Task: estimate the r²SCAN result for Al3FeZr2 in #166.
Answer: calculated VBM–CBM gap 0.00 eV

Q: What does PBEsol give for half-Heusler CoSnV in #216?
A: The calculated VBM–CBM gap is 0.65 eV.

Q: What does PET-OMAD-S (machine-learned potential) give for AgAuIn in #46 (remark: without LO-TO splitting)?
A: The highest Γ-point phonon frequency is 196 cm-1.

Q: What does r²SCAN give for InN2SSc4 in #187 (remark: doubtful)?
A: The basal-plane ρe-ph at room temperature is 19.47 μΩ-cm.

Task: estimate the LDA result for AlCaSb in #139.
Answer: atomic volume 23.6 Å³/atom

Task: estimate the SCAN result for anatase-type O2Sn.
Answer: atomic volume 13.6 Å³/atom
Experimentally, O2Sn (P42/mnm) has a volume of 11.91 Å³/atom (diffraction).

Q: What does CAM-B3LYP give for Al2S2Se2Sr in #66?
A: The calculated VBM–CBM gap is 7.41 eV.

Q: What does HSE06 give for BaCu2 in P6/mmm?
A: The Debye temperature from elastic constants is 200.2 K.